Calculated properties

orthorhombic ZrW$_2$O$_8$ (Pmn2$_1$), substitutional chlorine impurity at the oxygen site (site 4 of 6), 1 of 32 replaced / HSE06 hybrid DFT / computed widest gap near the Fermi level 3.016 eV / computed gap between filled and empty levels 1.491 eV / net spin moment of the cell 1 μB / largest spin moment on one atom 0.405 μB; vs measured: undoped ZrW2O8 (P213): band gap = 4.0 eV (powder)
CuAu-ordered CuInS$_2$ (P$\bar{4}$m2), substitutional cobalt impurity at the indium site, 1 of 8 replaced / r2SCAN meta-GGA (remark: doubtful: the moment doesn't fit the electron count, so bands are partly filled on this k-mesh) / computed widest gap near the Fermi level 0.506 eV / computed gap between filled and empty levels 0.000 eV; vs measured: undoped CuInS2 (I-42d): band gap = 1.5 eV (optical absorption and thermoreflectance)
ferroelectric LiTaO$_3$ (R3c) / LAK / computed widest gap near the Fermi level 4.592 eV / computed gap between filled and empty levels 4.592 eV; vs measured: band gap = 4.5 eV (UV absorption edge)
perovskite CdSnO$_3$, substitutional tantalum impurity at the tin site, 25% Ta doping / HSE06 hybrid DFT / computed widest gap near the Fermi level 2.651 eV / computed gap between filled and empty levels 0.000 eV; vs measured: undoped CdSnO3 (Pnma): optical gap = 3.0 eV (at an unstated temperature)
fergusonite YNbO4 (C2/c), Ru substituting for Y, 1 in 4 / DD-PBE0 / computed widest gap near the Fermi level 3.088 eV / computed gap between filled and empty levels 3.088 eV / net spin moment of the cell 5 μB / largest spin moment on one atom 3.966 μB; vs measured: undoped YNbO4 (monoclinic fergusonite, C2/c): band gap = 4.55 eV (powder, UV-vis diffuse reflectance)
gamma-Mg$_2$SiO$_4$, substitutional cadmium impurity at the silicon site, 25% Cd doping / DD-r2SCANH (remark: doubtful: the cells may differ in a second way, such as a distortion that only some of them made, so their differences needn't come from the stated change) / computed widest gap near the Fermi level 3.532 eV / computed gap between filled and empty levels 3.532 eV; vs measured: undoped Mg2SiO4 (Pnma): optical gap = 8.4 eV (optical absorption and reflectivity)
stannite-type Cu$_2$ZnSnS$_4$, substitutional ruthenium impurity at the tin site, 1 of 4 replaced / HSE06 hybrid DFT / computed widest gap near the Fermi level 1.104 eV / computed gap between filled and empty levels 1.104 eV
tetragonal WO$_3$ (P4/ncc), substitutional platinum impurity at the tungsten site, 1 of 8 replaced / HSE06 hybrid DFT (remark: doubtful: the cells may differ in a second way, such as a distortion that only some of them made, so their differences needn't come from the stated change) / computed widest gap near the Fermi level 0.970 eV / computed gap between filled and empty levels 0.970 eV; vs measured: undoped WO3 (P21/c): band gap = 2.6 eV
monoclinic VB$_2$F$_8$ (C2/m), substitutional oxygen impurity at the fluorine site (site 3 of 3), 6.25% O doping / HSE06+D3(BJ) (remark: doubtful) / computed widest gap near the Fermi level 2.595 eV
orthorhombic Ca$_2$PtO$_4$ (Pbam), neutral oxygen vacancy defect (next to 4 Ca and 1 Pt), 28-atom supercell / DFT (PBEsol) / computed widest gap near the Fermi level 0.968 eV / computed gap between filled and empty levels 0.968 eV
SiGe (Amm2), under +1.5% of biaxial strain in the (10-10) plane / GW (G₀W₀@PBEsol) / computed widest gap near the Fermi level 0.634 eV / computed gap between filled and empty levels 0.634 eV; vs measured: Si0.5Ge0.5 (alloy, amorphous): optical gap = 1.43 eV (film, hydrogenated a-Si,Ge:H, about 50 at.% Ge, magnetron sputtered, Tauc plot)
orthorhombic WMo$_3$S$_2$Te$_6$ (Imm2), substitutional bismuth impurity at the tellurium site (next to 3 Mo), 1 of 12 replaced / rVV10 / computed widest gap near the Fermi level 0.492 eV / computed gap between filled and empty levels 0.000 eV
triclinic Cu$_2$ZrSTe$_2$ (P$\bar{1}$), neutral antisite zirconium on the copper sublattice (next to 1 Cu, 2 S, 2 Te and 2 Zr), 24-atom supercell / PBEsol0 (remark: doubtful: a hybrid seldom loses a moment, so this one has probably kept a false state from its start) / computed widest gap near the Fermi level 0.460 eV / computed gap between filled and empty levels 0.000 eV / net spin moment of the cell 0.000 μB / largest spin moment on one atom 0.005 μB
orthorhombic Ga$_6$PSb$_5$ (Pmm2), substitutional aluminum impurity at the gallium site (site 3 of 4), 1 of 24 replaced / HSE06 hybrid DFT / computed widest gap near the Fermi level 0.651 eV / computed gap between filled and empty levels 0.651 eV
orthorhombic In$_2$AlP$_3$ (C222$_1$), neutral phosphorus vacancy defect (next to 2 Al and 2 In), 24-atom supercell / DFT (PBEsol) / computed widest gap near the Fermi level 0.421 eV / computed gap between filled and empty levels 0.000 eV
trigonal Sn$_3$PtS$_6$Se$_2$ (P3m1), neutral antisite platinum on the sulfur sublattice (site 2 of 6), 36-atom supercell / DD-RSH-CAM / computed widest gap near the Fermi level 1.586 eV / computed gap between filled and empty levels 1.586 eV
monoclinic SrCrF$_5$ (C2/c), neutral fluorine vacancy defect (site 1 of 3), 28-atom supercell / r2SCANh (remark: doubtful) / computed widest gap near the Fermi level 1.445 eV
CuAlSnSe4 (Imma), Ni substituting for Cu, 1 in 4 / HSE06 hybrid DFT / computed widest gap near the Fermi level 0.512 eV / computed gap between filled and empty levels 0.512 eV / net spin moment of the cell 1 μB / largest spin moment on one atom 0.995 μB; vs measured: undoped CuAlSnSe4 (tetragonal): band gap = 1.9 eV
orthorhombic CaBiO$_2$I (Cmcm), substitutional sulfur impurity at the oxygen site, 1 of 12 replaced / TPSSh / computed widest gap near the Fermi level 3.472 eV / computed gap between filled and empty levels 3.472 eV
monoclinic Sc$_3$InAl$_2$N$_6$ (C2/m), neutral antisite indium on the scandium sublattice (site 2 of 2), 36-atom supercell / GW (G₀W₀@r2SCAN) / computed widest gap near the Fermi level 2.578 eV / computed gap between filled and empty levels 2.578 eV
orthorhombic In$_4$AlSb$_5$ (F222), substitutional silicon impurity at the indium site (site 2 of 2), 1 of 12 replaced / HSE06 hybrid DFT / computed widest gap near the Fermi level 0.425 eV / computed gap between filled and empty levels 0.000 eV
2H-WSe$_2$, substitutional hafnium impurity at the tungsten site, 1 of 8 replaced / GAM / computed widest gap near the Fermi level 0.705 eV / computed gap between filled and empty levels 0.000 eV; vs measured: undoped WSe2 (P63/mmc): band gap = 1.22 eV (indirect)
MgZn3O4 (Cmmm) / HSE06 hybrid DFT / computed widest gap near the Fermi level 3.101 eV / computed gap between filled and empty levels 3.101 eV; vs measured: MgZn3O4 (alloy, P63mc): band gap = 3.83 eV (film, optical absorption)
monoclinic Rb$_2$ZnAsH (P2$_1$/m), substitutional gallium impurity at the zinc site, 1 of 6 replaced / HSE06 hybrid DFT / computed widest gap near the Fermi level 1.005 eV / computed gap between filled and empty levels 1.005 eV / net spin moment of the cell 1 μB / largest spin moment on one atom 0.046 μB